Calculated properties

| Compound | Space group | Case | Theory | Result | experiment |
|---|---|---|---|---|---|
| ZrHf | P-6m2, hexagonal | - | r2SCAN meta-GGA | shear modulus 62 GPa; Young's modulus 155 GPa | - |
| rhombohedral BTO | - | - | r2SCAN meta-GGA | bulk modulus 115 GPa | bulk modulus = 124 GPa (rhombohedral perovskite, 175 K, high-pressure neutron powder diffraction) |
| Zr5Cu6 | Cmmm | - | r2SCAN meta-GGA | width of the hyperbolic range of photon energy 0.00 eV; chroma C* 10; lightness L* 80; redness a* 2; yellowness b* 9; least plasma energy over polarisations 2.05 eV | - |
| YBiSe3 | R3m | start: r²SCAN | G0W0@r2SCAN | least direct gap by G0W0 from r2SCAN 1.74 eV; excess of the least direct gap over the band gap by G0W0 from r2SCAN 0.00 eV | - |
| LuMoO4 | P-1 | - | HSE06 hybrid DFT | formation energy -2.7 eV per atom | - |
| InZn2Se4(1 0 0) slab | I-4, tetragonal | - | r2SCAN+rVV10 | surface energy 0.3 J/m² | - |
| YVFe11 | Imm2 | - | r2SCAN meta-GGA | formation energy 0.0 eV per atom | - |
| In6PtGe2O9 | Fm-3m, cubic | - | r2SCAN+rVV10 | net magnetic moment 0.0 μB per atom | - |
| Cd15Mg2Sr2 | R-3m, rhombohedral | - | r2SCAN meta-GGA | formation energy -0.2 eV per atom | - |
| Ag2ZrF7 | C2/c | - | r2SCAN+rVV10 | shear modulus 21 GPa; Young's modulus 57 GPa | - |
| ZnSr2Ge2OS6(1 0 0) slab | P-421m, tetragonal | - | r2SCAN+rVV10 | surface energy 0.8 J/m² | - |
| L12 LaPd3 | Pm-3m | - | r2SCAN meta-GGA | net magnetic moment 0.0 μB per atom | - |